DFT results

With hybrid DFT (HSE06), we obtain for CuY2Se (Cmcm) a calculated band gap of 0.00 eV.

With DFT (r2SCAN), we obtain for AuGdTe2 (P3m1) a calculated band gap of 0.67 eV.

Calculations on Al3AgAs2Se2 (P-4m2) with hybrid DFT (HSE06) yield a calculated band gap of 2.07 eV.

Calculations on BaSi2-type BaGe2 with G0W0 with spin-orbit coupling yield a calculated band gap of 1.11 eV. When it is measured, the band gap is 1.0 eV (orthorhombic).

With DFT (r2SCAN), we obtain for ScTi2Al5 (I4/mmm) a calculated band gap of 0.00 eV.

With G0W0 with spin-orbit coupling, we obtain for Ca6HfSe8 (Fm-3m) a calculated band gap of 3.39 eV.

With hybrid DFT (HSE06), we obtain for As2TeSe2 (C2/m) a calculated band gap of 1.00 eV. In experiments on As2TeSe2 (amorphous), the optical gap is 1.0 eV (298 K, glass; edge at 15% transmission, 0.178 cm thick (absorption about 8 cm-1), optical transmission).

With DD-r²SCANH with spin-orbit coupling, we obtain for Zn4Ag2Sr9O14 (C2/m) a calculated band gap of 4.52 eV.

With r²SCAN+rVV10, we obtain for BaTeO3 (P2_1/m) a calculated band gap of 3.08 eV. Experiment gives it an optical gap of 3.8 eV (from a Tauc plot for direct transitions, at an unstated temperature, by diffuse reflectance, on a powder).

Calculations on IrSbSe4 (C2/m) with hybrid DFT (HSE06) yield a calculated band gap of 0.34 eV.

Calculations on HfSbTe (Immm) with hybrid DFT (HSE06) yield a calculated band gap of 0.00 eV.

With hybrid DFT (HSE06), we obtain for Al11O15N (P1) a calculated band gap of 5.96 eV.

With DFT (r2SCAN), we obtain for CuPbF6 (P-1) a calculated band gap of 0.64 eV.

Calculations on Gd4Te7 (P-4m2) with DFT (r2SCAN) yield a calculated band gap of 0.00 eV.

With hybrid DFT (HSE06), we obtain for RbGe3As3 (Pnma) a calculated band gap of 1.23 eV.

Calculations on RbTe4 (Pbcm) with hybrid DFT (HSE06) yield a calculated band gap of 0.85 eV.